Ce2In (P63/mmc): calculated and measured properties

Lattice constant a. Calculations give 5.373 Å with PBEsol. In the lab it is 5.562 Å (powder).

Lattice constant c. Calculations give 6.557 Å with PBEsol. In the lab it is 6.911 Å (powder).